Ta3W2 (No. 139); DFT-r2SCAN; bulk modulus K: 242 GPa; vs experiment: Ta0.6W0.4 (alloy, Im-3m): bulk modulus 237.9 GPa (298 K, ultrasonic pulse superposition)
WCoB (No. 62), neutral B vacancy defect (Vac_{B}); r2SCAN with the RPA's correction; RPA-corrected vacancy formation energy of the most electronegative element: 2.73 eV
perovskite GdTiO3; DFT-r2SCAN; volume per atom: 12 Å³/atom
BiCrTeO6 (No. 163); DFT-r2SCAN; volume per atom: 13 Å³/atom
Na2ZnO2 (No. 14); DFT-HSE06; calculated smallest valence-to-conduction band separation at the same k-point: 3.14 eV
Zr4NbTe4 (No. 87); DFT-r2SCAN; heat of formation: -0.9 eV/atom
KAg2Te2 (No. 139); r2SCAN+rVV10; volume per atom: 29 Å³/atom
AgZnGaS3 (No. 8); DFT-HSE06; calculated smallest valence-to-conduction band separation at the same k-point: 2.03 eV
NaCl-type lanthanum bismuthide; DFT-r2SCAN; modulus of elasticity in shear: 30.2 GPa; tensile modulus: 76 GPa
CaVSi2O6 (No. 15); r2SCAN+U; volume per atom: 11 Å³/atom
Nd2Ti3O8I2 (No. 60); r2SCAN+rVV10; volume per atom: 16 Å³/atom
Be2Ge2As3P (No. 5); DFT-r2SCAN; theoretical density: 4.54 g/cm3; energy relative to the most stable decomposition products: 3 meV atom⁻¹; cohesive energy per atom: 3.68 eV/atom
Zn4MnS5 (No. 156); DFT-r2SCAN; heat of formation: -1.0 eV/atom
CaCuBi(0001) (No. 194); DFT-r2SCAN; surface energy γ: 0.8 J m⁻²
CuSbSe (No. 60); DFT-r2SCAN; net magnetic moment μ: 0.0 μB/atom
ScIn(100) (No. 123); DFT-r2SCAN; surface energy γ: 1.3 J m⁻²
Hf3Zn5(001) (No. 63); DFT-r2SCAN; surface energy γ: 1.8 J m⁻²
theta-tantalum nitride; DFT-r2SCAN; heat of formation: -1.3 eV/atom; vs experiment: TaN (phase not stated): formation enthalpy -252.3 kJ/mol (298 K)
TiGa6(0001) (No. 194); DFT-r2SCAN; surface energy γ: 0.9 J m⁻²
LiSrSb (Pnma); r2SCAN+rVV10; volume per atom: 27 Å³/atom; vs experiment: volume 27.29 Å³/atom (diffraction)
Ho2Th(001) (No. 71); DFT-r2SCAN; work function Φ: 3.1 eV
SrB2C2 (No. 140); AFQMC on cohesion (against r2SCAN); AFQMC correction to E_coh: -0.17 eV/atom
Y3VO6 (No. 148); DFT-HSE06; calculated smallest valence-to-conduction band separation at the same k-point: 3.11 eV; theoretical density: 5.09 g/cm3; energy relative to the most stable decomposition products: 14 meV atom⁻¹
Li4PdAl3 (No. 115); DFT-r2SCAN; net magnetic moment μ: 0.0 μB/atom
CeCrB4 (No. 55); DFT-r2SCAN; theoretical density: 6.35 g/cm3; energy relative to the most stable decomposition products: -15 meV atom⁻¹; cohesive energy per atom: 5.96 eV/atom; electronic DOS g(E_F): 0.62 per eV per atom
NbWB2 (Amm2); DFT-r2SCAN; theoretical density: 11.44 g/cm3; energy relative to the most stable decomposition products: -11 meV atom⁻¹; cohesive energy per atom: 7.31 eV/atom; electronic DOS g(E_F): 0.36 per eV per atom
WTeSe (No. 12); r2SCAN+rVV10; modulus of elasticity in shear: 25 GPa; tensile modulus: 63 GPa
hafnium lead carbide MAX phase; DFT-r2SCAN; bulk modulus K: 134 GPa
Ba2SeO5 (No. 42); DFT-r2SCAN; modulus of elasticity in shear: 19.2 GPa; tensile modulus: 49.5 GPa
GaAl(PO4)2 (P3121), (10-14) surface; DFT-r2SCAN; surface energy γ: 0.8 J m⁻²
Ca2(O2)F2 (C2/m); DFT-r2SCAN; theoretical density: 3.18 g/cm3; energy relative to the most stable decomposition products: 5 meV atom⁻¹; cohesive energy per atom: 5.13 eV/atom
CaCd3O4(010) (No. 65); DFT-r2SCAN; surface energy γ: 0.8 J m⁻²